r2SCAN predicts that YTaGe (space group P4/nmm) has an E_form of -0.70 eV atom⁻¹.
r2SCAN predicts that HfPdGa2 (space group Cmcm) has an E_form of -0.63 eV atom⁻¹.
When Zr2CS (P63/mmc) is measured, the volume is 15.12 Å³/atom (diffraction). RPBE predicts that zirconium sulfocarbide MAX phase (compare: mixture) has a V_RPBE of 15.77 Å³ per atom and an E_form (GGA-RPBE) of -1.306 eV atom⁻¹.
r2SCAN predicts that SrSi7P10 (space group P1) has a bulk elastic modulus of 58 GPa.
Experiment gives Mn3TeO6 (R-3) a band gap of 2.6 eV (powder, UV-vis diffuse reflectance). PBEsol+DMFT at 600 K, paramagnetic predicts that Mn3TeO6 (space group R-3) has a maximum DMFT instantaneous local moment √⟨m_z²⟩ of 4.87 μ_B, a max. long-lived local moment mz (DMFT, PM phase) of 4.85 μ_B and a paramagnetic DFT+DMFT gap of 2.74 eV.
In the lab, SiSe2 (phase not stated) shows a band gap of 2.4 eV. HSE06 gives silicon(IV) selenide (space group Ibam) a theoretical band gap Eg of 2.92 eV.
the RPA on a reaction (on r2SCAN's orbitals) predicts that LiFeAlH6 (space group R3) (reaction: emptying_H2) has an average H2 desorption energy for complete release (RPA) of -0.11 eV per molecule.
r2SCAN gives HfMoMn (space group Imma) a volume expansion upon N insertion of 11.0 %, an average binding energy of interstitial N of 1.73 eV, a nitrogen atoms accommodated per host formula unit of 1, an energy above the convex hull of competing phases when fully loaded with nitrogen of 449 meV atom⁻¹ and an unsigned volume change on nitrogen uptake, per atom taken up of 5.44 Å^3.
r2SCAN gives Zr4Co4Si7(2 1 1) surface (space group I4/mmm) (NM calculation) an electron work function of 3.97 eV.
HSE06+D3 gives AgGaTe2 (space group I-42d) a net magnetic moment μ of 0.00 Bohr magnetons per atom.
PBEsol predicts that TiBe(2 1 0) surface (space group Pm-3m) has a surface energy per unit area of 2.88 J/m^2.
r2SCAN+rVV10 gives HgZn2Te2Se (space group Cmc21) a net magnetic moment μ of 0.00 Bohr magnetons per atom.